{"formula": "As2In4PSb", "sg": "P-4m2", "xc": "DFT-PBEsol", "remark": "without LO-TO splitting", "highest zone-center phonon frequency [cm-1]": 288}
{"formula": "B2 MnNi", "case": "+1.6% strain along the [110] axis, no transverse cell relaxation", "xc": "DFT-PBEsol", "remark": "without LO-TO splitting", "highest zone-center phonon frequency [cm-1]": 258}
{"formula": "chalcopyrite silver gallium telluride", "case": "+3.6% [100]/[001] shear strain", "xc": "PET-OMAD-S+D3(BJ) (machine-learned potential)", "remark": "without LO-TO splitting", "highest zone-center phonon frequency [cm-1]": 213}
{"formula": "Ca2GeI6", "sg": "R-3m", "case": "fixed Sr2GeI6 cell", "xc": "r2SCAN+D3(BJ)", "remark": "without LO-TO splitting", "highest zone-center phonon frequency [cm-1]": 217}
{"formula": "CoGa2Ni", "sg": "P4/mmm", "xc": "hybrid DFT (HSE06)", "remark": "without LO-TO splitting", "highest zone-center phonon frequency [cm-1]": 241}
{"formula": "Ba3CaN2O", "sg": "P4/mmm", "xc": "DFT (r2SCAN)", "remark": "without LO-TO splitting", "highest zone-center phonon frequency [cm-1]": 402}
{"formula": "NiWO4", "sg": "P2/c", "xc": "hybrid DFT (HSE06)", "remark": "not the ground state; without LO-TO splitting", "highest zone-center phonon frequency [cm-1]": 915, "experimental value": "highest zone-centre phonon = 890 cm⁻¹ (wolframite, monoclinic P2/c, powder, Raman spectroscopy)"}
{"formula": "Ta2O5", "sg": "C2/m", "case": "at 3 GPa", "xc": "DFT-PBEsol", "remark": "without LO-TO splitting", "highest zone-center phonon frequency [cm-1]": 981}
{"formula": "LiTe2Ti", "sg": "P-3m1", "xc": "DFT-PBEsol", "remark": "without LO-TO splitting", "highest zone-center phonon frequency [cm-1]": 289}
{"formula": "Cu3Au-type MnPt3", "xc": "AM05", "remark": "without LO-TO splitting", "highest zone-center phonon frequency [cm-1]": 213}
{"formula": "As2BaCuNb", "sg": "I-4m2", "xc": "DFT-PBEsol", "remark": "without LO-TO splitting", "highest zone-center phonon frequency [cm-1]": 273}
{"formula": "Y3Ru2Au", "sg": "P4/mmm", "case": "+3% uniaxial strain along [100]", "xc": "PET-OMAD-S (machine-learned potential)", "remark": "without LO-TO splitting", "highest zone-center phonon frequency [cm-1]": 214}
{"formula": "B19 IrW", "xc": "hybrid DFT (HSE06)", "remark": "without LO-TO splitting", "highest zone-center phonon frequency [cm-1]": 189}
{"formula": "V6Mo", "sg": "R-3", "xc": "MACE-MPA-0 (machine-learned potential)", "remark": "without LO-TO splitting", "highest zone-center phonon frequency [cm-1]": 248}
{"formula": "I4KRb2Tl", "sg": "P2/m", "xc": "SevenNet-0+D3(BJ) (machine-learned potential)", "remark": "without LO-TO splitting", "highest zone-center phonon frequency [cm-1]": 129}
{"formula": "AlPtSr2", "sg": "R3m", "xc": "DFT-PBEsol", "remark": "without LO-TO splitting", "highest zone-center phonon frequency [cm-1]": 305}
{"formula": "MoS6SnW", "sg": "Cm", "xc": "MACE-MPA-0+D3(BJ) (machine-learned potential)", "remark": "without LO-TO splitting", "highest zone-center phonon frequency [cm-1]": 408}
{"formula": "AlLaZn", "sg": "Imm2", "case": "biaxially strained by -2% in the (001) plane", "xc": "SevenNet-0 (machine-learned potential)", "remark": "without LO-TO splitting", "highest zone-center phonon frequency [cm-1]": 226}
{"formula": "BiNa3S4", "sg": "I-42m", "case": "fixed Ag3BiS4 cell", "xc": "DFT (r2SCAN)", "remark": "without LO-TO splitting", "highest zone-center phonon frequency [cm-1]": 364}
{"formula": "MoVTe4", "sg": "P-6m2", "xc": "rVV10", "remark": "without LO-TO splitting", "highest zone-center phonon frequency [cm-1]": 277}
{"formula": "magnesium orthovanadate", "sg": "Cmce", "case": "biaxially strained by +0.5% in the (100) plane", "xc": "DFT-PBEsol", "remark": "without LO-TO splitting", "highest zone-center phonon frequency [cm-1]": 909}
{"formula": "IrMgNbRu", "sg": "F-43m", "xc": "DFT (r2SCAN)", "remark": "without LO-TO splitting", "highest zone-center phonon frequency [cm-1]": 332}
{"formula": "MoPt2W", "sg": "I4/mmm", "xc": "PET-OMAD-S (machine-learned potential)", "remark": "without LO-TO splitting", "highest zone-center phonon frequency [cm-1]": 213}
{"formula": "BaCaCs2Se4Zn", "sg": "Cm", "case": "biaxially strained by +1% in the (010) plane", "xc": "DFT (r2SCAN)", "remark": "without LO-TO splitting", "highest zone-center phonon frequency [cm-1]": 260}
{"formula": "HfTa2W5", "sg": "Pmm2", "xc": "PET-OMAD-S (machine-learned potential)", "remark": "without LO-TO splitting", "highest zone-center phonon frequency [cm-1]": 243}
{"formula": "SeTe5Zr3", "sg": "R3", "case": "fixed Pt3Te5Se cell", "xc": "r2SCAN+D3(BJ)", "remark": "without LO-TO splitting", "highest zone-center phonon frequency [cm-1]": 246}
{"formula": "AlN2Sc", "sg": "R-3m", "xc": "DFT (r2SCAN)", "remark": "without LO-TO splitting", "highest zone-center phonon frequency [cm-1]": 702}
{"formula": "Cs2HfBr5I", "sg": "I4mm", "case": "+2% uniaxial strain along [110]", "xc": "DFT (r2SCAN)", "remark": "without LO-TO splitting", "highest zone-center phonon frequency [cm-1]": 196}
{"formula": "AsIn6P4Sb", "sg": "Cm", "case": "biaxially strained by -3% in the (010) plane", "xc": "SevenNet-0 (machine-learned potential)", "remark": "without LO-TO splitting", "highest zone-center phonon frequency [cm-1]": 321}
{"formula": "AsBi3Ge2Zn2", "sg": "C2", "xc": "DFT-PBEsol", "remark": "without LO-TO splitting", "highest zone-center phonon frequency [cm-1]": 231}
{"formula": "Au3CuTa4Zr4", "sg": "I4mm", "xc": "MACE-MPA-0 (machine-learned potential)", "remark": "without LO-TO splitting", "highest zone-center phonon frequency [cm-1]": 187}
{"formula": "AlBaCu2", "sg": "R-3m", "xc": "DFT (LDA)", "remark": "without LO-TO splitting", "highest zone-center phonon frequency [cm-1]": 338}